DFT results

HSE06 hybrid DFT run on Ta2MnPd9 [I4/mmm], -2.4% uniaxial strain along [100] (remark: not the ground state) finished: calculated band gap = 0.0 eV
HSE06 hybrid DFT run on CsBiCl6 [R-3m] finished: calculated band gap = 1.9 eV
HSE03 run on YFeC2 [P4/nmm], on the lattice of LuFeC2 finished: calculated band gap = 0.0 eV
r2SCAN meta-GGA run on VCoSi [Pnma], +2% biaxial strain in the (010) plane finished: calculated band gap = 0.0 eV
HSE06 hybrid DFT run on Cd2Sn2SeTe3 [Cmmm, no. 65], in the unit cell of Sn2Ge2SeTe3 finished: calculated band gap = 0.0 eV
MGGAC run on Al2Se3S2 [Cm, no. 8], under uniaxial strain of +2% in the [010] direction finished: calculated band gap = 2.6 eV
HSE06 hybrid DFT run on AuGdMg2 [I4/mmm, no. 139] finished: calculated band gap = 0.0 eV
GW (G0W0 from HSE06) run on Zr2N2O [I4/mmm, no. 139], +3% (100) biaxial strain finished: calculated band gap = 3.3 eV
optB88-vdW run on Au3PdIn2 [P3m1] finished: calculated band gap = 0.0 eV
HSE06 hybrid DFT run on Cr2Nb2TaN5 [Imm2, no. 44] finished: calculated band gap = 0.0 eV
HSE06@PBE run on AlH3 [R-3c], at 10 GPa finished: calculated band gap = 3.9 eV [observed: AlH3 (R-3c) at ambient pressure: optical gap = 3.72 eV (powder, UV-vis diffuse reflectance absorption edge)]
HSE06 hybrid DFT run on Fe2Co [P-3m1], +2.4% biaxial strain in the (0001) plane, other dimensions held finished: calculated band gap = 0.0 eV